DFT results

Formula  Symmetry  System  Method  Remark  Result  experimental value
RuNi  -  slab cut parallel to the (101) plane, about 8 Å thick ({111} on the underlying cubic axes)  DFT (LDA)  -  work function 5.49 eV  -
orthorhombic LaScO3  Pnma  -  DFT (PBEsol)  -  lattice constant a 5.764 Å; lattice constant b 8.039 Å; lattice constant c 5.639 Å; density 5.894 g/cm³; mean distance to the nearest neighbour 2.144 Å; shortest distance between two atoms 2.085 Å  a = 5.794, b = 8.095, c = 5.678 Å (295 K, on the paper's own axes), density 5.786 g/cm³ (perovskite, from unit-cell volume)
4H-cadmium(II) iodide  -  atomically thin sheet, 2 layers  PET-OMat-S+D3(BJ) (machine-learned potential)  -  cleavage energy 0.22 J/m2  -
WMoSTe3  Pmc21  -  rev-vdW-DF2  -  formation energy -0.34 eV/atom  -
BaZnPF  P4/nmm  (100) facet, 8.3 Å film  LDA (VWN)  doubtful: it includes the strain energy of another functional's geometry  surface energy 0.72 J/m2  -
GaInSb2  P3m1  neutral In-on-Ga antisite, 36-atom cell  DFT (LDA)  -  density of states within about 0.4 eV of the Fermi level 0.057 states/eV per atom  -
orthorhombic zinc monoantimonide  Pbca  -  GLLB-SC  -  calculated band gap 0.16 eV  band gap 0.56 eV
PdNi3Ge2Si2  Pm  -  DFT (PBE)  -  volume 13.7 Å³/atom  -
collapsed tetragonal CaFe2As2  I4/mmm  (100) surface, 3.9 Å film  DFT (LDA)  doubtful  work function 4.36 eV  CaFe2As2 (122-type iron arsenide, I4/mmm): work function 2.7 eV ((001) face, photoemission spectroscopy)
HfZrS4  P-3m1  V_S^{×} defect (next to 3 Hf), under +1.5% of biaxial strain in the (0001) plane, 24-atom cell, from the pure elements  SevenNet-l3i5+D3(BJ) (machine-learned potential)  -  formation energy 3.78 eV  -
Zr2Sn2GeC3  Cmm2  -  PET-MAD-S 1.6 (machine-learned potential)  -  bulk modulus 110 GPa  -
SnGe3Se4  Pm-3m  -  DFT (PBEsol)  -  formation energy -0.26 eV/atom  -
In3GaO6  R3  -  DFT (PBEsol)  -  energy of mixing from In2O3 and Ga2O3 in the R-3c structure 19.21 meV/atom  -
alpha-rhodium sesquioxide  -  (0001) facet, 4.7 Å film  revPBE  doubtful: it includes the strain energy of another functional's geometry  surface energy 0.96 J/m2  -
Zr8N8Cl6IBr  -  atomically thin sheet  DFT (PBEsol)  doubtful  electron affinity 4.75 eV  -
3R-MoS2  R3m  sheet, 4 layers  r2SCAN+D3(BJ)-ATM  doubtful  ionization potential 5.42 eV  MoS2 (2H monolayer, P63/mmc): ionisation energy 6.02 eV (monolayer, UPS)
δ-WN  P-6m2  (11-20) surface, 7.1 Å film  DFT (PBE)  -  density of states within about 0.2 eV of the Fermi level 0.625 states/eV per atom  -
GdCo3B2  P6/mmm  C substituting for B, 1 in 12  DFT (LDA)  -  density of states within about 0.4 eV of the Fermi level 0.521 states/eV per atom; spin polarisation near the Fermi level 3.69 %; net spin moment of the cell 41.65 μB; largest spin moment on one atom 6.875 μB  -
W2AlN  P63/mmc  (10-10) facet, 7.4 Å film  DFT (PBEsol)  -  work function 3.87 eV  -
TiNbS4  P-1  -  rev-vdW-DF2  -  density of states within about 0.4 eV of the Fermi level 0.439 states/eV per atom  -
Heusler Ru2FeSi  -  -  DFT (PBE)  -  density of states within about 0.4 eV of the Fermi level 0.684 states/eV per atom; spin polarisation near the Fermi level 28.33 %; largest spin moment on one atom 2.998 μB  ordered moment 3.7 μB (Heusler, L21/B2, for Fe, 4.2 K)
CaMgNi4O8  I-4  -  DFT (PBE)  -  formation energy -1.35 eV/atom  -
ZrTiSi4  F222  V_Si^{×} defect (next to 9 Si, 2 Ti and 3 Zr), 36-atom cell  DFT (PBEsol)  -  mean outward shift of the defect site's first shell of neighbours -0.010 Å; largest shift of a host atom 0.098 Å  -
HfSnO4  Cmmm  W_Sn defect, under +1.6% of biaxial strain in the (100) plane ({110} on the underlying tetragonal axes), 1 in 4  revPBE  -  calculated widest gap near the Fermi level 1.713 eV; calculated gap between filled and empty levels 0.149 eV  -
AuCd  -  slab cut parallel to the (11-20) plane, about 8 Å thick  DFT (PBE)  doubtful  density of states within about 0.2 eV of the Fermi level 0.455 states/eV per atom  -
K2MnS2  Ibam  As_S defect, 25% As  DFT (PBE)  not the ground state  net spin moment of the cell 9 μB; largest spin moment on one atom 3.774 μB  -
hexagonal tantalum diboride  -  W_Ta defect, 1 in 8  DFT (PBEsol)  -  density of states within about 0.4 eV of the Fermi level 0.309 states/eV per atom  -
NaLiNb2O6  R3  H_i^{×} defect, 40-atom cell  DFT (PBE)  doubtful  largest spin moment on one atom 0.421 μB  -
gold  Fm-3m  -  LDA (VWN)  -  density of states within about 0.2 eV of the Fermi level 0.299 states/eV per atom; mean Fermi velocity 13.01 10⁵ m/s  -
BaCa2F6  Immm  -  PET-MAD-S 1.6 (machine-learned potential)  -  lowest optical phonon at the zone centre (negative if imaginary) 110.4 cm⁻¹  -
AuAgIn  R3m  (11-20) facet, 6.2 Å film  DFT (PBEsol)  doubtful: the k-mesh, or the interpolation on it, may be too coarse  density of states within about 0.2 eV of the Fermi level 0.388 states/eV per atom  -
cubic strontium fluoride  Fm-3m  O_F defect, 1 in 16  DFT (r2SCAN)  doubtful  largest spin moment on one atom 0.737 μB  -